Calculated properties

Q: What does DFT (r2SCAN) give for BaMgB2O5 (space group P21/c, monoclinic) (at 300 kelvin)?
A: The lattice thermal conductivity is 1.8 W/(m K), the isotopically pure lattice thermal conductivity is 1.9 W/(m K), the lattice thermal conductivity in 100 nm grains is 1.5 W/(m K), the lattice thermal diffusivity is 0.86 mm²/s, the isochoric heat capacity is 2.14 MJ/(m³ K) and the heat capacity weighted anharmonic linewidth percent of frequency is 2.8.

Q: What does DFT (r2SCAN) give for ordered Ba0.5Ca0.5AgP (space group P-3m1, trigonal) (at 300 kelvin)?
A: The lattice thermal conductivity (a) is 3.0 W/(m K), the lattice thermal conductivity (b) is 3.0 W/(m K) and the lattice thermal conductivity (c) is 1.9 W/(m K).

Q: What does r²SCAN+rVV10 give for defect chalcopyrite ZnGa2Te4 (at 300 kelvin)?
A: The lattice thermal conductivity (a) is 5.4 W/(m K), the lattice thermal conductivity (b) is 5.4 W/(m K) and the lattice thermal conductivity (c) is 6.0 W/(m K).

Q: What does r²SCAN+U give for MoO2Te (space group P-1, triclinic) (at 600 kelvin) (remark: metallic, and in good metals electrons carry most of the heat; the lattice part leaves out scattering by electrons, so may be too high)?
A: The lattice thermal conductivity is 3.6 W/(m K), the isotopically pure lattice thermal conductivity is 3.7 W/(m K), the lattice thermal conductivity in 100 nm grains is 3.2 W/(m K), the lattice thermal diffusivity is 1.4 mm²/s, the isochoric heat capacity is 2.57 MJ/(m³ K) and the heat capacity weighted anharmonic linewidth percent of frequency is 4.9.

Task: estimate the DFT (r2SCAN) result for ordered Sr0.5Ca0.5Al2O4 (space group Imm2, orthorhombic) (at 300 kelvin).
Answer: lattice thermal conductivity 3.5 W/(m K), isotopically pure lattice thermal conductivity 3.5 W/(m K), lattice thermal conductivity in 100 nm grains 2.8 W/(m K), lattice thermal diffusivity 1.5 mm²/s, isochoric heat capacity 2.26 MJ/(m³ K) and heat capacity weighted anharmonic linewidth percent of frequency 2.4

Task: estimate the r²SCAN+rVV10 result for SrCa2Te3 (space group Immm, orthorhombic) (at 300 kelvin).
Answer: lattice thermal conductivity (a) 6.7 W/(m K), lattice thermal conductivity (b) 8.2 W/(m K) and lattice thermal conductivity (c) 6.2 W/(m K)

Task: estimate the DFT (r2SCAN) result for La2Zr2O7 (space group C2/m, monoclinic) (at 600 kelvin).
Answer: lattice thermal conductivity 2.6 W/(m K), isotopically pure lattice thermal conductivity 2.6 W/(m K), lattice thermal conductivity in 100 nm grains 2.2 W/(m K), lattice thermal diffusivity 1.2 mm²/s, isochoric heat capacity 2.14 MJ/(m³ K) and heat capacity weighted anharmonic linewidth percent of frequency 6.5

Task: estimate the DFT (r2SCAN) result for RuAsTe (space group P21/c, monoclinic) (at 300 kelvin).
Answer: lattice thermal conductivity (a) 21 W/(m K), lattice thermal conductivity (b) 23 W/(m K) and lattice thermal conductivity (c) 24 W/(m K)

Task: estimate the DFT (r2SCAN) result for ZnCrN2 (space group Pna21) (at 600 K).
Answer: lattice thermal conductivity (a) 13 W/(m K), lattice thermal conductivity (b) 14 W/(m K) and lattice thermal conductivity (c) 13 W/(m K)

Q: What does r²SCAN+U+rVV10 give for Mn5O9F (space group P1, triclinic) (at 600 kelvin)?
A: The lattice thermal conductivity (a) is 4.2 W/(m K), the lattice thermal conductivity (b) is 24 W/(m K) and the lattice thermal conductivity (c) is 23 W/(m K).

Task: estimate the DFT (r2SCAN) result for hexagonal WC (space group P-6m2, hexagonal) (at 600 kelvin) (remark: metallic, and in good metals electrons carry most of the heat; by r2SCAN, their part is 57 W/(m K) at 300 K; the lattice part leaves out scattering by electrons, so may be too high).
Answer: lattice thermal conductivity 220 W/(m K), isotopically pure lattice thermal conductivity 370 W/(m K), lattice thermal conductivity in 100 nm grains 68 W/(m K), lattice thermal diffusivity 61 mm²/s, isochoric heat capacity 3.58 MJ/(m³ K) and heat capacity weighted anharmonic linewidth percent of frequency 0.14

Q: What does DFT (r2SCAN) give for GdP5 (space group P21/m, monoclinic) (at 600 kelvin)?
A: The lattice thermal conductivity (a) is 2.6 W/(m K), the lattice thermal conductivity (b) is 4.2 W/(m K) and the lattice thermal conductivity (c) is 3.6 W/(m K).

Q: What does DFT (r2SCAN) give for Ru2O5 (space group C2/m, monoclinic) (at 600 kelvin)?
A: The lattice thermal conductivity (a) is 12 W/(m K), the lattice thermal conductivity (b) is 16 W/(m K) and the lattice thermal conductivity (c) is 16 W/(m K).

Task: estimate the DFT (r2SCAN) result for Lu6IrO12 (space group R-3, rhombohedral) (at 600 kelvin).
Answer: lattice thermal conductivity (a) 2.1 W/(m K), lattice thermal conductivity (b) 2.1 W/(m K) and lattice thermal conductivity (c) 2.5 W/(m K)

Q: What does DFT (r2SCAN) give for ordered AgGaSe0.5S1.5 (space group C2, monoclinic) (at 300 kelvin)?
A: The lattice thermal conductivity is 0.79 W/(m K), the isotopically pure lattice thermal conductivity is 0.79 W/(m K), the lattice thermal conductivity in 100 nm grains is 0.65 W/(m K), the lattice thermal diffusivity is 0.46 mm²/s, the isochoric heat capacity is 1.71 MJ/(m³ K) and the heat capacity weighted anharmonic linewidth percent of frequency is 4.0.

Q: What does DFT (r2SCAN) give for YbPO4 (space group I41/a) (at 300 K)?
A: The lattice thermal conductivity is 6.5 W/(m K), the isotopically pure lattice thermal conductivity is 6.5 W/(m K), the lattice thermal conductivity in 100 nm grains is 4.3 W/(m K), the lattice thermal diffusivity is 2.5 mm²/s, the isochoric heat capacity is 2.61 MJ/(m³ K) and the heat capacity weighted anharmonic linewidth percent of frequency is 1.3.
Measurements on YbPO4 (I41/amd) find a thermal conductivity of 11.71 W/(m K) (polycrystal, 98% dense, 293 K, from thermal diffusivity and specific heat).